{"formula": "ScSbSe2Te", "case": "nanosheet", "xc": "HSE06 hybrid DFT", "theoretical band gap [eV]": 1.6}
{"formula": "tetragonal distrontium rhodate (Sr2RhO4)", "sg": "No. 139", "case": "under 5 GPa pressure", "xc": "DFT (PBEsol)", "theoretical band gap [eV]": 0.0}
{"formula": "NaLiB2H8", "sg": "Amm2", "xc": "HSE06@PBE", "theoretical band gap [eV]": 7.8}
{"formula": "trigonal Mo2W2S3Se5", "sg": "No. 156", "case": "under 8 GPa pressure", "xc": "r2SCAN meta-GGA", "theoretical band gap [eV]": 0.3}
{"formula": "monoclinic Sn2Si4CGe5", "sg": "No. 8", "case": "under 6 GPa pressure", "xc": "DFT (PBEsol)", "theoretical band gap [eV]": 0.0}
{"formula": "rhombohedral CoPdSe2", "sg": "No. 166", "case": "+1.2% equibiaxial strain in (0001)", "xc": "DFT (PBEsol)", "theoretical band gap [eV]": 0.0}
{"formula": "monoclinic Mo2SSe3", "sg": "No. 10", "xc": "r²SCAN+D3(BJ)", "theoretical band gap [eV]": 0.9}
{"formula": "PdS2", "sg": "Pbca", "case": "-3% uniaxial strain along [001], other dimensions held", "experiment": "unstrained PdS2 (Pbca): band gap 0.8 eV (powder, upper end of quoted experimental range 0.7-0.8 eV)", "xc": "DFT-LDA", "theoretical band gap [eV]": 0.0}
{"formula": "trigonal AlInN2", "sg": "No. 156", "experiment": "Al0.5In0.5N (alloy, wurtzite, P63mc): optical gap 2.56 eV (film, sputtered on sapphire, degenerate n-type 10^20-10^21 cm-3, Burstein-Moss shifted)", "xc": "GW (G₀W₀@PBE)", "theoretical band gap [eV]": 2.0}
{"formula": "CuPt-ordered AlInP2", "sg": "No. 160", "case": "-1.2% equibiaxial strain in (0001)", "experiment": "Al0.5In0.5P (alloy, F-43m): smallest direct gap 2.69 eV (film, 5 K)", "xc": "HSE06@PBE", "theoretical band gap [eV]": 1.9}
{"formula": "tetragonal Pt2Co3Si10", "sg": "No. 139", "case": "in the unit cell of Co3Ni2Si10", "xc": "r2SCAN meta-GGA", "theoretical band gap [eV]": 0.0}
{"formula": "W2Se3Te", "case": "nanosheet", "xc": "HSE06@PBE", "theoretical band gap [eV]": 1.9}
{"formula": "rhombohedral Cu7Mo6", "sg": "No. 166", "case": "+2% equibiaxial strain in (0001)", "xc": "DFT (PBEsol)", "theoretical band gap [eV]": 0.0}
{"formula": "4H-zinc sulfide", "case": "initial space group P63mc", "experiment": "band gap 3.85 eV (4H)", "xc": "HSE06 hybrid DFT", "theoretical band gap [eV]": 3.3}
{"formula": "IrNiGe", "sg": "Pmn21", "xc": "r2SCAN meta-GGA", "theoretical band gap [eV]": 0.0}
{"formula": "tetragonal MgGeO2", "sg": "No. 129", "xc": "RPBE", "theoretical band gap [eV]": 1.4}
{"formula": "hexagonal PbSc2ZnO6", "sg": "No. 187", "xc": "r2SCAN meta-GGA", "remark": "doubtful: the gap is so narrow that the bands may be crossed or inverted", "theoretical band gap [eV]": 0.1}
{"formula": "Pb2HfZrO6", "sg": "P4/mmm", "case": "at 16 GPa", "xc": "HSE06@PBE", "theoretical band gap [eV]": 3.5}
{"formula": "hexagonal NbNaS2", "sg": "No. 194", "case": "-2.4% equibiaxial strain in (10-10)", "xc": "HSE06@PBE", "theoretical band gap [eV]": 1.0}
{"formula": "wurtzite aluminum antimonide", "sg": "No. 186", "experiment": "AlSb (F-43m): band gap 1.63 eV (300 K, bulk)", "xc": "GW (G₀W₀@PBEsol)", "theoretical band gap [eV]": 1.6}
{"formula": "rock-salt cadmium sulfide", "case": "initially in the B1 phase", "experiment": "CdS (P63mc): band gap 2.4 eV (295 K)", "xc": "HSE06@PBE", "theoretical band gap [eV]": 1.1}
{"formula": "rhombohedral IrAl", "sg": "No. 166", "xc": "PBE+rVV10L", "theoretical band gap [eV]": 0.0}
{"formula": "WZ indium arsenide", "experiment": "InAs (wurtzite, P63mc): band gap 0.48 eV (nanostructure, 10 K, polarized photocurrent spectroscopy)", "xc": "PBEsol0", "remark": "doubtful: the run may have ended in a false, metastable or unconverged electronic or spin state", "theoretical band gap [eV]": 0.0}
{"formula": "orthorhombic ZnMgO2", "sg": "No. 31", "case": "biaxially strained by +2% in the (001) plane, cell otherwise fixed", "experiment": "Mg0.5Zn0.5O (alloy): band gap 4.5 eV (film, metastable solid solution)", "xc": "DFT (PBEsol)", "theoretical band gap [eV]": 1.7}